Calculations on Y2Co6Al3B (space group P-6m2, hexagonal) (uniaxial strain ε = -3% along [0001]) with DFT-PBEsol yield a cell parameter a of 5.230 angstrom, a unit-cell parameter c of 6.750 angstrom, a density of 6.472 g/cm3, a mean NN distance of 2.300 angstrom, a minimum first-shell coordination distance d_min of B of 2.082 angstrom and a maximum first-shell bond length around boron of 2.082 angstrom.
With DFT-PBEsol, we obtain for Co7Ir (space group P4/mmm) a cell parameter a of 4.084 angstrom, a unit-cell parameter c of 5.347 angstrom, a density of 11.26 g/cm3 and a mean NN distance of 2.418 angstrom.
With hybrid DFT (HSE06), we obtain for KClF6 (space group R-3m, rhombohedral) a cell parameter a of 5.423 angstrom, a unit-cell parameter c of 14.87 angstrom, a density of 2.480 g/cm3 and a mean NN distance of 1.934 angstrom.
Calculations on Sr2Cu2CoO2S2 (space group I4/mmm) with DFT-PBEsol yield a cell parameter a of 3.797 angstrom, a unit-cell parameter c of 18.67 angstrom, a density of 5.642 g/cm3 and a mean NN distance of 2.261 angstrom. In experiments on it, a = 3.991, c = 17.716 Å (298 K, time-of-flight neutron powder diffraction).